Computed values

DFT-r2SCAN run on N3Cl [#36], pressure: 2 GPa finished: harmonic average of the effective mass of holes over crystal directions = 5.956 m0
DFT-r2SCAN run on ScTiPd6 [#123], (001) in-plane biaxial strain of +1% finished: a-axis lattice constant = 3.977 Å, c lattice constant = 7.776 Å, D_calc = 9.873 g/cm3, ⟨dNN⟩ = 2.755 Å, minimum distance from Ti to its nearest neighbors = 2.735 Å, largest Ti–ligand distance in the first coordination shell = 2.812 Å
MACE-MPA-0 (machine-learned potential) run on Y2ZrP3 [#164] finished: C44 = 94.37 GPa, Poisson's ratio (Hill) = 0.216, longitudinal wave velocity of the polycrystalline aggregate = 6.487 km s⁻¹, transverse elastic wave velocity in the polycrystal = 3.906 km s⁻¹, Debye temperature ΘD from the average sound velocity = 465.4 K
DFT-HSE06 run on ordered Mg0.25Cd0.75Se [#12], +1% [100] uniaxial strain finished: volume per atom = 22.5 Å³/atom
r2SCAN+D4 run on Sb4TeSe3Cl4 [#156], cell parameters taken from Sb4TeSe3Br4 finished: harmonic average of the effective mass of holes over crystal directions = 1.125 m0
TM run on LuAg5 [#12] finished: density of states N(E) averaged over approximately EF ± 0.2 eV = 0.402 states/eV per atom
DFT-PBEsol run on RbZn2Cl5 [C2] finished: volume per atom = 27.6 Å³/atom
SCAN+rVV10 run on LiNbSe3 [#148] finished: CBM effective mass = 0.80 m0
DFT-r2SCAN run on AgCd2GaS4 [#31], (001) in-plane biaxial strain of -4.5% finished: largest S–ligand distance in the first coordination shell = 2.551 Å, εzz (z normal to the (001) plane) = 4.128 %
PET-OMat-S (machine-learned potential) run on NiAg3 [#129] finished: enthalpy of formation = 0.08 eV per atom
PET-OMat-S+D3(BJ) (machine-learned potential) run on C18H12N4 [#2] finished: volume per atom = 10.6 Å³/atom [measured: volume = 11.19 Å³/atom (295 K, diffraction)]
LAK run on Ba2IrPtS6 [Fm-3m] finished: volume per atom = 23.1 Å³/atom
LAK run on ordered Mg0.4Zn0.6S0.2Se0.8 [#160], (10-10) in-plane biaxial strain of +3% finished: theoretical bandgap energy = 2.25 eV
HSE06+D3 run on Hf4ZrS6Se4 [P3m1], at 1 GPa (remark: doubtful: the result may have an error that comes from the set-up or the analysis) finished: CBM effective mass = 0.62 m0
DFT (LDA) run on Mg4ScAlO7 [#194] (remark: doubtful: it includes the strain energy of another functional's geometry) finished: enthalpy of formation = -3.08 eV per atom
PET-OMAD-S (machine-learned potential) run on ZnGeTe2 [P4/mmm] finished: enthalpy of formation = -0.14 eV per atom
MACE-MPA-0 (machine-learned potential) run on UCu2Si2 [#139] finished: enthalpy of formation = -0.31 eV per atom
DFT-r2SCAN run on In3Ga3Sb2As4 [#156] finished: arithmetic mean of the Voigt and Reuss shear moduli = 30.14 GPa, modulus of elasticity (Hill average) = 76.42 GPa, C11 = 94.95 GPa, C12 = 34.80 GPa, C13 = 27.53 GPa, C33 = 125.7 GPa
GFN1-xTB (tight binding) run on Ge3Si6C5 [#160], pressure: 2 GPa (remark: doubtful: it relaxed to a cell whose proportions differ from the given one's by over 8%) finished: volume per atom = 13.9 Å³/atom
optB88-vdW run on C23H25NO4 [#2], pressure: 2 GPa finished: theoretical lowest direct band-gap energy E_dir = 1.829 eV
HSE06@PBE run on ordered SrTe0.75S0.25 [#221] finished: theoretical bandgap energy = 2.70 eV
PET-MAD-S 1.6 (machine-learned potential) run on Au2Cu [#63] finished: volume per atom = 15.8 Å³/atom
DFT-r2SCAN run on cubic Laves phase CaPd2 finished: D_calc = 7.417 g/cm3, ⟨dNN⟩ = 2.872 Å, a-axis lattice constant = 7.680 Å, ⟨d⟩ from the Pd site to its 6 NNs = 2.715 Å [measured: a = 7.665 Å (powder)]
MACE-MPA-0 (machine-learned potential) run on Ti2TaOs [#123] finished: bulk modulus K = 187 GPa